Computed values

Formula  Symmetry  Case  Method  Remark  Result  observed
Sc2Co  I4/mcm  constrained to the Nb2Co lattice  DFT (PBEsol)  -  lowest Γ-point phonon frequency excluding acoustic modes (imaginary reported as negative) 60.75 cm^-1  -
palmierite-type strontium orthovanadate  -  -  r2SCAN+D3(BJ)-ATM  -  atomic volume 13.9 Å³/atom  volume 14.10 Å³/atom (diffraction)
MgCu5  Cmmm  constrained to the MgNi5 lattice  DFT (PBEsol)  without LO-TO splitting  highest Γ-point phonon frequency 368 cm^-1  -
MgZrCu4  F-43m  -  SevenNet-l3i5 (machine-learned potential)  without LO-TO splitting  highest Γ-point phonon frequency 311 cm^-1  -
SnGe2C  Pmm2  -  hybrid DFT (HSE06)  -  calculated Eg 0.00 eV  -
antifluorite potassium telluride  -  +4.5% uniaxial deformation along [001], cell otherwise fixed  MN12-SX  -  calculated minimum direct band gap 2.134 eV  -
YPdP  F-43m  -  PET-MAD-S 1.6+D3(BJ) (machine-learned potential)  -  bulk modulus K 148 GPa  -
V4Pd  Fmmm  -  DFT (r2SCAN)  -  θD from elastic constants 361.9 K  -
cubic Laves phase GdNi2  -  -  MACE-MPA-0 (machine-learned potential)  -  lowest Γ-point phonon frequency excluding acoustic modes (imaginary reported as negative) 94.04 cm^-1  -
face-centered tetragonal indium  -  +1.6% uniaxial deformation along [110], cell otherwise fixed  DFT (r2SCAN)  -  mean nearest-neighbour distance 3.235 Å; minimum first-shell distance around In 3.235 Å; maximum distance from In to its first-shell neighbors 3.438 Å  -
ordered In0.25Ga0.75P  Pm  pressurized to 3 GPa  hybrid DFT (HSE06)  without LO-TO splitting  highest Γ-point phonon frequency 404 cm^-1  -
ordered Ge0.25Si0.75  P2/m  -  GFN1-xTB (tight binding)  -  atomic volume 22.5 Å³/atom  -
FrNa2AsS4  I-42m  -  M06-SX  -  calculated Eg 3.53 eV  -
SiO2  P6322  +2.4% uniaxial strain along [0001]  DFT (PBEsol)  -  atomic volume 16.0 Å³/atom  unstrained SiO2 (P3121): volume 12.62 Å³/atom (diffraction)
barium metaniobate (BaNb2O6)  C2/m  -  MACE-MPA-0 (machine-learned potential)  -  atomic volume 16.4 Å³/atom  BaNb2O6 (P21/c): volume 13.86 Å³/atom (diffraction)
Ni2GaSi  P4/mmm  -  WC  -  density of states N(E) averaged over approximately EF ± 0.2 eV 0.240 states/eV per atom; Fermi-surface average of vF 7.817 10⁵ m/s  -